Calculated properties

| compound | space group | case | observed | theory | remark | result |
|---|---|---|---|---|---|---|
| Ir1 La1 O6 Sb1 | P312 | fixed LaTaSbO6 cell | - | vdW-DF-C09 | - | electronic DOS in a window of about ±0.2 eV centered on the Fermi energy 0.619 states/eV per atom; spin polarization P close to the Fermi level -53.61 %; max. atomic spin moment ms 0.506 μB |
| Al1 Fe1 Os1 Ti1 | F-43m | (001) in-plane biaxial strain of +3.6%, no out-of-plane cell relaxation | - | r²SCAN | doubtful: the cells may be in different spin or electronic states, so their differences needn't come from the stated change | electronic DOS in a window of about ±0.2 eV centered on the Fermi energy 0.959 states/eV per atom; max. atomic spin moment ms 2.373 μB; average of the two in-plane principal stresses (tension taken as positive) 8.605 GPa |
| L10 CoPt | - | +0.5% uniaxial deformation along [001] | CoPt (P4/mmm): ordered moment 1.7 μB (for Co, on a powder) | HSE | - | electronic DOS in a window of about ±0.2 eV centered on the Fermi energy 0.422 states/eV per atom; spin polarization P close to the Fermi level -45.72 %; max. atomic spin moment ms 2.353 μB |
| C1 Mo2 N3 Ta2 | P3m1 | uniaxial ε_[0001] = +1%, ε⊥ = 0 | - | GGA-PBEsol | - | electronic DOS in a window of about ±0.2 eV centered on the Fermi energy 0.321 states/eV per atom; strain energy per atom 2.518 meV per atom; tension-positive uniaxial stress 7.994 GPa |
| Co1 Pt3 | Pm-3m | - | ordered moment 1.64 μB (L1_2 ordered, for Co, bulk, chemically ordered, polarized neutron scattering) | r²SCAN | doubtful: the run may have ended in a false, metastable or unconverged electronic or spin state | electronic DOS in a window of about ±0.2 eV centered on the Fermi energy 1.350 states/eV per atom; avg. Fermi velocity vF 3.214 10⁵ m/s; spin polarization P close to the Fermi level -54.50 %; max. atomic spin moment ms 2.252 μB |
| BaMoSe3 | Pm-3m | - | - | PBEsol+SOC | - | electronic DOS in a window of about ±0.2 eV centered on the Fermi energy 0.744 states/eV per atom |
| Ni3 P1 Sr4 | Pmm2 | fixed Sr4Pt3P cell | - | r2SCAN+rVV10 | - | electronic DOS in a window of about ±0.2 eV centered on the Fermi energy 0.531 states/eV per atom |
| Au1 Ba5 Zn4 | P4/mmm | - | - | GGA-PBEsol | - | electronic DOS in a window of about ±0.2 eV centered on the Fermi energy 0.850 states/eV per atom; G_VRH 15.14 GPa; Hill-averaged Young's modulus 38.26 GPa; elastic modulus C11 41.69 GPa; elastic modulus C12 19.34 GPa; elastic modulus C13 20.04 GPa |
| Au2 Pd1 Sn4 | R-3m | - | - | N12 | - | electronic DOS in a window of about ±0.2 eV centered on the Fermi energy 0.419 states/eV per atom |
| As1 Bi1 Pd6 | R-3m | - | - | r²SCAN | - | electronic DOS in a window of about ±0.2 eV centered on the Fermi energy 0.599 states/eV per atom |
| Mn2Sn | P-62m | spins ferromagnetic | - | GGA-PBEsol | - | electronic DOS in a window of about ±0.2 eV centered on the Fermi energy 0.864 states/eV per atom; spin polarization P close to the Fermi level -60.99 %; max. atomic spin moment ms 3.180 μB |
| Ag3 Cd1 | Cmcm | - | - | LDA (VWN) | - | electronic DOS in a window of about ±0.2 eV centered on the Fermi energy 0.236 states/eV per atom |
| Co1 Ni1 Pd2 | P-6m2 | - | - | r²SCAN | doubtful: two programs disagree under PBEsol | electronic DOS in a window of about ±0.2 eV centered on the Fermi energy 0.977 states/eV per atom |
| Ga2 O1 Y6 | Fm-3m | - | - | TM | - | electronic DOS in a window of about ±0.2 eV centered on the Fermi energy 0.875 states/eV per atom |
| Rh4 Y1 Zn1 Zr2 | R-3m | - | - | TM | - | electronic DOS in a window of about ±0.2 eV centered on the Fermi energy 0.710 states/eV per atom |
| Cu1 Hg7 | Fmmm | - | - | PBEsol+D3(BJ) | - | electronic DOS in a window of about ±0.2 eV centered on the Fermi energy 0.329 states/eV per atom |